ordered HgS0.5Se0.5 [P3m1, No. 156], -3% equibiaxial strain in (0001), other strain components zero | Stillinger-Weber (force field) (remark: without LO-TO splitting) | top zone-centre optical mode 356 cm-1
ordered PtS0.5Se1.5 [Pm, No. 6] | DFT-LDA | N(E) within ~0.4 eV of E_F 0.240 states/eV per atom
ordered AlSe0.75S0.25 [R3m, No. 160] | PBEsol+D3 | volume per atom 23.7 Å³/atom
BiMn2ScO6 [R3, No. 146], (0001) biaxial strain, ε = -1.6% | LDA+U | net spin moment 0.80 Bohr magnetons per atom
ordered Sc0.8In0.2N [I4/mmm, No. 139] | DFT (PBE) (remark: without LO-TO splitting) | top zone-centre optical mode 617 cm-1
CoNi2Si6 [P-3m1], +0.75% biaxial strain in the (0001) plane | DFT (PBE) | N(E) within ~0.2 eV of E_F 0.206 states/eV per atom | strain energy per atom 1.543 meV atom⁻¹ | mean biaxial stress (tension positive) 2.505 GPa
BaSrO2 [P4/mmm] | PET-OMAD-S (machine-learned potential) | volume per atom 19.0 Å³/atom
PtNi3Al4 [R3, No. 146] | DFT (PBE) | lattice parameter a 6.651 Å | cell length c 8.188 Å | mass density 7.609 g/cc | mean nearest-neighbour (NN) spacing 2.448 Å
ordered NaLiS0.5Se0.5 [R3m, No. 160] | DFT-LDA | second-order elastic constant C33 53.74 GPa | second-order elastic constant C44 19.45 GPa
InGaZnO4 [R3m, No. 160], [11-20] axis strained uniaxially by +1% | DFT (PBE) | cell length c 26.08 Å | mass density 6.095 g/cc | mean nearest-neighbour (NN) spacing 2.011 Å | smallest first-neighbour distance of indium 2.211 Å | longest In bond length in the first coordination shell 2.230 Å | average Poisson strain -0.342 % [lab value: InGaZnO4 (amorphous): density = 5.9 g/cm³ (film, X-ray reflectivity)]
ordered CdIn0.5Al1.5O4 [Cm, No. 8], (001) biaxial strain, ε = +3% | DFT (PBEsol) | volume per atom 11.7 Å³/atom
Pb2FeTaO6 [Pmm2], +1% biaxial strain in the (010) plane | DFT (PBE) (remark: not the ground state) | volume per atom 13.5 Å³/atom
periclase (MgO) | GW (G₀W₀@PBE) | calculated bandgap energy 7.16 eV [lab value: band gap = 7.8 eV]
YMoSe3 [P3m1, No. 156], [11-20] axis strained uniaxially by +1.5% | DFT-LDA | net spin moment 0.00 Bohr magnetons per atom
Ti4ZnSnN2 [P-6m2] | DFT (PBE) (remark: doubtful: it includes the strain energy of another functional's geometry) | formation energy from the elements -1.02 eV atom⁻¹
RuCuAl2 [Cmmm, No. 65], (100) biaxial strain, ε = -1.5% | optB88-vdW | N(E) within ~0.4 eV of E_F 0.294 states/eV per atom
BaTiO2S [Pm, No. 6], [010] axis strained uniaxially by -0.8% | DFT (PBE) | hole conductivity effective mass (directional harmonic mean) 0.738 m₀ | strain energy per atom 0.344 meV atom⁻¹ | σ_uniaxial (tensile > 0) -0.723 GPa
Cs5SrCaP3 [I-4m2, No. 119] | PET-OMat-S+D3(BJ) (machine-learned potential) | formation energy from the elements -0.48 eV atom⁻¹
Zn7SSe6 [Imm2, No. 44], [100] axis strained uniaxially by -1.2% | DFT (PBEsol) | strain energy per atom 0.840 meV atom⁻¹ | σ_uniaxial (tensile > 0) -0.966 GPa
TiFeSb [F-43m, No. 216] | DFT-LDA | N(E) within ~0.2 eV of E_F 1.522 states/eV per atom | mean Fermi velocity ⟨v_F⟩ 1.868 10⁵ m/s | degree of spin polarisation around E_F -29.09 % | highest spin magnetic moment among all atomic sites 0.437 μ_B
cuprite Cu2O | DFT (PBEsol) | shear modulus (VRH average) 5.65 GPa | modulus of elasticity (Hill average) 16.72 GPa | second-order elastic constant C44 4.70 GPa [lab value: shear modulus = 10.35 GPa (cuprite), Young's modulus = 30.12 GPa, C44 = 12.1 GPa (pulse-echo)]
GaAlAsSb [R3m] | PBE+D3(BJ) | formation energy from the elements -0.22 eV atom⁻¹
HfMnP [P4/nmm, No. 129] | AM05 (remark: doubtful: it includes the strain energy of another functional's geometry) | formation energy from the elements -1.07 eV atom⁻¹
ordered In0.8Ga0.2Sb0.2As0.8 [I-4m2, No. 119] | PET-OMAD-S (machine-learned potential) | formation energy from the elements -0.17 eV atom⁻¹
Ti6VSiC4 [P-6m2, No. 187], (10-10) biaxial strain, ε = +2% | DFT (PBEsol) | volume per atom 12.2 Å³/atom
TiMoSe3Te [P3m1, No. 156], at the lattice parameters of WMoSe3Te | PBE+D3(BJ) | N(E) within ~0.2 eV of E_F 0.349 states/eV per atom
ordered Si0.5Ge0.25Sn0.25 [Cm, No. 8], +1% [100] uniaxial strain, lateral dimensions fixed | DFT (PBEsol) | calculated bandgap energy 0.00 eV
rock-salt GaN [Fm-3m] | MS2 | compression modulus 246 GPa [lab value: bulk modulus = 208 GPa (NaCl type, bulk material, high-pressure phase, high-pressure X-ray diffraction)]
ordered Sn0.25Ge0.25Si0.5O2 [C2, No. 5] | PBE0@PBE | calculated lowest direct bandgap 6.119 eV
CSi3 [P3m1, No. 156] | AM05 | N(E) within ~0.2 eV of E_F 0.236 states/eV per atom | mean Fermi velocity ⟨v_F⟩ 5.646 10⁵ m/s
Al2PAs [P3m1], -1.6% uniaxial strain along [0001] | DFT (PBEsol) | volume per atom 21.5 Å³/atom
S [P3221] | B3LYP | calculated bandgap energy 3.21 eV [lab value: S (Fddd): band gap = 2.5 eV]